| Crystal | Symmetry | Case | Theory | Remark | Result | lab value |
|---|---|---|---|---|---|---|
| α-Ta2C(10-10) surface | P-3m1, no. 164 | 13.4 Å thin film | rev-vdW-DF2 | doubtful: it includes the strain energy of another functional's geometry | E_surf 4.1 J/m2 | - |
| SnSiGe2 | R3m, no. 160 | neutral tin vacancy, supercell of 28 atoms | revPBE | - | electronic density of states near the Fermi level (within about 0.4 eV) 0.242 states/eV per atom | - |
| 3R-NbS2 | - | 2D sheet, 1 monolayer | PBE+D3(BJ) | - | cleavage energy 0.5 J/m2 | - |
| Zr2NbN3(10-10) surface | P-3m1, no. 164 | 5.6 Å thin film | PBE | - | E_surf 2.2 J/m2 | - |
| W2S3Se | Pmn2_1, no. 31 | 2D sheet, thickness of 2 layers | PBE+D3(BJ) | - | harmonic mean of the directional hole effective masses 0.995 mₑ | - |
| YAuPb | F-43m, no. 216 | - | r²SCAN | - | a-axis length 6.798 angstrom | a = 6.729 Å (quoted from the structure study of Marazza et al.) |
| Sn3SiS8 | C2, no. 5 | - | revPBE | doubtful | harmonic mean of the directional hole effective masses 2.200 mₑ | - |
| ScIn2AlN4(010) surface | Cm, no. 8 | 8.5 Å thin film | HSE06 | - | theoretical E_gap 2.2 eV | - |
| WMoS3Se | Cm | sheet, 1 layer | LDA | doubtful | conduction band minimum below the vacuum level 4.4 eV | - |
| BaLiAgGeSe4 | I-4, no. 82 | neutral native lithium interstitial, 32-atom supercell, elemental reference states | r2SCAN+D3(BJ) | doubtful: it includes the strain energy of another functional's geometry | defect formation energy -0.2 eV | - |
| CdZnO2 | Pmn21 | (100) surface, 5.1 Å film | SevenNet-l3i5 (machine-learned potential) | - | E_surf 0.7 J/m2 | - |
| SnPtSSe3 | - | 2D sheet | PBEsol | doubtful | ionization potential (IP) 5.5 eV | - |
| Sn2Si3 | C2/m, no. 12 | indium substituting for tin (next to 3 Si and 1 Sn), 12.5% In substitution | LDA | - | theoretical ε(lowest unoccupied) − ε(highest occupied) 0.000 eV | - |
| Sc4AlGa3O12 | R3, no. 146 | - | SevenNet-l3i5 (machine-learned potential) | - | volume 11 Å³ per atom | - |
| In6AlBN2P6 | Imm2, no. 44 | - | PBE | - | average distance from B to its 4 nearest neighbors 2.063 angstrom | - |
| GeSb2S2Te2 | R3m, no. 160 | 2D sheet, thickness of 2 layers | r²SCAN | - | ionization potential (IP) 5.0 eV | - |
| W3MoS6Se2 | Cm | sheet, 1 layer | optB88-vdW | - | harmonic mean of the directional hole effective masses 0.509 mₑ | - |
| PdIn(110) surface | Pm-3m, no. 221 | 13.8 Å thin film | PBEsol | - | E_surf 0.9 J/m2 | - |
| chalcopyrite Ga2PAs | - | - | PBE+D3(BJ) | - | theoretical E_gap 1.2 eV | GaP0.5As0.5 (alloy, F-43m): band gap 2.05 eV |
| zinc-blende GaP(110) surface | F-43m, no. 216 | 11.5 Å thin film | PBE+D3 | - | ionization potential (IP) 5.3 eV | ionisation energy 5.95 eV ((110) face) |
| CoNiSi4(100) surface | P4/nmm, no. 129 | 3.8 Å thin film | PET-OMat-S (machine-learned potential) | - | E_surf 1.4 J/m2 | - |
| Ga3AlN4(11-20) surface | P3m1, no. 156 | 4.7 Å thin film | rev-vdW-DF2 | - | ionization potential (IP) 5.7 eV | - |
| Ba2Si | Fm-3m | (111) surface, 4.6 Å film | PBEsol | - | ionization potential (IP) 2.2 eV | - |
| Heusler FeCo2Ge | Fm-3m | (110) surface, 6.0 Å film | PBEsol | - | net magnetic moment μ 1.2 μB per atom | - |